DFT results

HSE06@PBE run on W2S3Se (Cm, monoclinic), +2.4% biaxial strain in the (100) plane, other dimensions held finished: calculated smallest direct gap = 1.910 eV
DFT-HSE06 run on CaLaScCu6 (P6/mmm, hexagonal) finished: electronic DOS in a window of about ±0.4 eV centered on the Fermi energy = 0.504 states/eV per atom
EV93 run on FePd2Se2 (Ibam, orthorhombic) finished: electronic DOS in a window of about ±0.2 eV centered on the Fermi energy = 0.429 states/eV per atom, spin polarization near the Fermi level = -12.86 %, maximum spin magnetic moment on a single atom = 0.826 μ_B
PET-OMat-S+D3(BJ) (machine-learned potential) run on InGa6As7 (R3m, rhombohedral) finished: ΔEf = -0.26 eV per atom
PET-OMat-S (machine-learned potential) run on SrCoInO6 (P-31c, trigonal) (remark: without LO-TO splitting) finished: top zone-centre optical mode = 562 cm^-1
DFT (LDA) run on Ca2FeIr4Ge3 (P-4m2, tetragonal) finished: total magnetic moment per atom = 0.32 μB per atom
DFT-r2SCAN run on Mg2GeSiO6 (Cc, monoclinic), +2.4% uniaxial strain along [001], other dimensions held finished: mean distance to the closest neighbouring atom = 1.753 Å, minimum first-shell distance around Mg = 2.017 Å, longest Mg bond length in the first coordination shell = 2.519 Å
DFT-PBEsol run on Rb2CoF4 (I4/mmm), spins ferromagnetic finished: electronic DOS in a window of about ±0.4 eV centered on the Fermi energy = 0.512 states/eV per atom, spin polarization near the Fermi level = -99.38 %, maximum spin magnetic moment on a single atom = 2.615 μ_B
DFT-r2SCAN run on FeCo4Pt6Ni (Pmm2, orthorhombic) finished: electronic DOS in a window of about ±0.4 eV centered on the Fermi energy = 0.813 states/eV per atom, spin polarization near the Fermi level = -60.03 %, maximum spin magnetic moment on a single atom = 3.250 μ_B
DFT (LDA) run on ZrNbIr10 (C2/m, monoclinic) finished: calculated band gap = 0.00 eV
MACE-MPA-0 (machine-learned potential) run on CuGa3As2Se2 (P-4m2) (remark: without LO-TO splitting) finished: top zone-centre optical mode = 249 cm^-1
DFT-PBEsol run on Li3CuF6 (R3, rhombohedral), on the lattice of Li3AgF6 finished: maximum spin magnetic moment on a single atom = 1.060 μ_B
r2SCAN+D3(BJ) run on Nb3Te2 (I4/mmm, tetragonal), -0.75% uniaxial strain along [110] finished: average Poisson strain = 0.189 %
DFT-PBEsol run on WRu6Ti5 (Cmmm) finished: Debye temperature derived from elastic moduli = 458.4 K
DFT (LDA) run on MnPd2In (I4/mmm, tetragonal) finished: total magnetic moment per atom = 1.00 μB per atom
revTPSS run on ZrVNi2Si4 (P4mm) finished: electronic DOS in a window of about ±0.2 eV centered on the Fermi energy = 0.614 states/eV per atom, spin polarization near the Fermi level = -1.18 %, maximum spin magnetic moment on a single atom = 0.260 μ_B
DFT-PBEsol run on Rh5Pd2Zn (I4/mmm, tetragonal) finished: volume = 13.7 Å³ per atom
DFT-r2SCAN run on Pd2AuTl (P4/mmm, tetragonal) finished: volume = 17.5 Å³ per atom
r2SCAN+D3(BJ) run on elemental nitrogen (P63/mmc, hexagonal), +1% biaxial strain in the (0001) plane finished: ΔE vs. the undeformed cell = -0.542 meV atom⁻¹, mean in-plane stress (negative in compression) = 0.077 GPa
EAM (force field) run on TiAl7 (Fm-3m, cubic), +1% biaxial strain in the (001) plane finished: volume = 16.7 Å³ per atom
DFT-HSE06 run on rubidium germanium trichloride (Pmn21, orthorhombic) finished: calculated smallest direct gap = 4.583 eV, energy difference ΔE with respect to the R-3 phase = 56.26 meV atom⁻¹; vs experiment: RbGeCl3 (P21/m): optical gap = 3.9 eV (powder, UV-visible absorption edge)
DFT-HSE06 run on MgIn2S3 (P-3m1, trigonal) finished: electronic DOS in a window of about ±0.2 eV centered on the Fermi energy = 0.277 states/eV per atom
SevenNet-0 (machine-learned potential) run on TaW4V4 (I4/mmm, tetragonal) finished: bulk elastic modulus = 242 GPa
RPA@r2SCAN run on V2Si (I4/mcm, tetragonal) finished: ΔEf = -0.43 eV per atom